PET-OMat-S (machine-learned potential) predicts that Mn<sub>2</sub>NiCd (P4/mmm) has a B<sub>0</sub> of 95 GPa.

PBE+D3(BJ) gives tsumoite (bismuth monotelluride) (-0.5% biaxial strain in the (0001) plane) a V/N of 33.3 Å³ per atom. Measurements on unstrained BiTe (P-3m1) find a volume of 33.94 Å³/atom (diffraction).

PW91 gives PbZnS<sub>2</sub> (R-3m) (at 2 GPa) (remark: doubtful: the gap is so narrow that the bands may be crossed or inverted) a calculated direct band gap of 0.913 eV.

DFT (PBE) gives PtSi (platinum monosilicide) (Pm-3m) (on the lattice of CoSi) a second-order elastic constant C<sub>44</sub> of 236.5 GPa and a Poisson's ratio (Hill) of 0.447.

DFT (PBEsol) gives a sheet of VWTe4 an average nearest-neighbour interatomic distance of 2.671 Å, a thickness between the outermost atoms of 3.650 Å, a lattice parameter a of 3.483 Å, a b lattice parameter of 6.056 Å and a mean bond length between the V site and its 6 nearest neighbours of 2.670 Å.

DFT (PBE) gives SrTiPt<sub>2</sub>Ga<sub>2</sub> (Imm2) (at 2 GPa) a lattice parameter a of 3.805 Å, a b lattice parameter of 8.492 Å, a c lattice constant of 7.280 Å, a theoretical density of 9.390 g cm⁻³, an average nearest-neighbour interatomic distance of 2.672 Å and a minimum first-shell coordination distance d<sub>min</sub> of Sr of 3.116 Å.

SevenNet-l3i5 (machine-learned potential) gives zinc-blende indium monoarsenide (+1.5% biaxial strain in the (110) plane) an E<sub>strain</sub> of 3.591 meV atom⁻¹ and an average in-plane stress (tensile positive) of 1.291 GPa.

CHGNet 0.3.0 (machine-learned potential) gives TiVO<sub>4</sub> (R-3m) a V/N of 9.3 Å³ per atom.

DFT (PBE) gives Li<sub>2</sub>Ag (P6/mmm) a lowest optical-branch frequency at the BZ center (negative for an imaginary mode) of -101.4 cm-1.

rev-vdW-DF2 gives VOCl (vanadium oxymonochloride) (Pmmn) a density of states N(E) averaged over approximately E<sub>F</sub> ± 0.2 eV of 0.787 states/eV per atom, a degree of spin polarisation around E<sub>F</sub> of 100 % and a maximum local spin moment of 1.869 Bohr magnetons. In the lab, VOCl (Pmmn) shows an ordered moment of 1.3 μB (for V, roughly, at 2 K, by neutron diffraction, on a powder).

GW (G0W0 from PBE) predicts that rock-salt zinc monoxide (Fm-3m) has a calculated direct band gap of 3.219 eV. In the lab, ZnO (P63mc) shows a band gap of 3.37 eV (powder, 10 K, photoluminescence).

rev-vdW-DF2 gives Pt<sub>3</sub>S<sub>2</sub>Se<sub>4</sub> (P3m1) (+1.5% biaxial strain in the (0001) plane) (remark: doubtful) a density of states N(E) averaged over approximately E<sub>F</sub> ± 0.2 eV of 0.185 states/eV per atom.